First-principles data

Calculations on monoclinic AlInO₃ in C2/m, monoclinic (same cell size and shape as InGaO₃) with PBE yield a calculated band gap E_g of 1.84 eV.

With GW (G0W0 from PBE), we obtain for trigonal ordered W₀.₅Mo₀.₅S₀.₅Se₁.₅ in P3m1, trigonal (under biaxial strain of -1% in the (0001) plane) a calculated band gap E_g of 1.17 eV.

Calculations on CaCdF4 in P4/mmm (+0.8% biaxial strain in the (100) plane) with HSE06 yield a calculated band gap E_g of 6.13 eV.

Calculations on β-AlCuO₂ with HSE06 yield a calculated band gap E_g of 2.15 eV.

Calculations on cubic Si₈Ge₇C in F-43m, cubic (under biaxial strain of +1% in the (001) plane) with LDA yield a calculated band gap E_g of 0.00 eV.

Calculations on monoclinic HfSSe in P2/m, monoclinic with GW (G0W0 from LDA) yield a calculated band gap E_g of 0.91 eV.

With GW (G0W0 from PBE), we obtain for wurtzite CdTe a calculated band gap E_g of 1.22 eV. Experimentally, CdTe (P63mc) has a band gap of 1.47 eV (film, UV-Vis absorption).

Calculations on orthorhombic NbPb₂AlO₆ in Amm2, orthorhombic (67% unlike-species pairs, Amm2 ordering) with HSE06 yield a calculated band gap E_g of 3.15 eV.

Calculations on hcp Ru (under biaxial strain of -1.2% in the (11-20) plane) with PBEsol yield a calculated band gap E_g of 0.00 eV. Measurements on unstrained Ru (P63/mmc) find a band gap of 0 eV (a metal, no gap).

Calculations on fluorite-type SrCl2 in Fm-3m (started as fluorite) with GW (G0W0 from LDA) yield a calculated band gap E_g of 7.72 eV. Experiment gives it a band gap of 7.5 eV.

Calculations on orthorhombic Be₄HgSSe₄ in Imm2, orthorhombic with r2SCAN+SOC yield a calculated band gap E_g of 2.02 eV.

Calculations on hexagonal CuCaP in P6₃/mmc, hexagonal (uniaxial [0001] strain of +3%, laterally clamped) with rev-vdW-DF2 yield a calculated band gap E_g of 0.00 eV. As measured, CuCaP (hexagonal, planar Cu-P sheets, P63/mmc) has a band gap of 0.9 eV (film, optical transmission and reflection).

With PBE, we obtain for CdScInO4 in R3m (+3% uniaxial strain along [0001], other dimensions held) a calculated band gap E_g of 1.12 eV.

With HSE06, we obtain for 4H-SiC (uniaxial strain ε = -0.8% along [0001]) a calculated band gap E_g of 3.31 eV. In experiments on unstrained SiC (4H, P63mc), the band gap is 3.26 eV (300 K).

Calculations on cubic CoGe with PBE0 yield a calculated band gap E_g of 0.00 eV. Experimentally, CoGe (P213) has a band gap of 0 eV (metallic, no gap).

Calculations on tetragonal GaTlTe₂ in I4/mcm, tetragonal with r2SCAN yield a calculated band gap E_g of 0.87 eV. Experiment gives it a band gap of 0.84 eV (thermal gap from electrical transport).